crystal; symmetry; method; E_f [eV/atom]; experiment
cubic Nb3Sn; -; vdW-DF2; 0.01; NbSn0.3333 (alloy, Pm-3n): formation enthalpy -21.59 kJ/mol (298 K, Knudsen effusion mass spectrometry at high temperature)
SrMg3SiN4; No. 88; PBEsol; -1.08; -